DFT results

## Sb2O3 [P-1]
rVV10 results
volume: 20.1 Å³ per atom
observed: Sb2O3 (Fd-3m): volume = 17.17 Å³/atom (diffraction)

## hexagonal BaBr2, -3% uniaxial strain along [1-100]
PET-OMat-S+D3(BJ) (machine-learned potential) results
volume: 33.6 Å³ per atom
observed: unstrained BaBr2 (Pnma): volume = 33.90 Å³/atom (diffraction)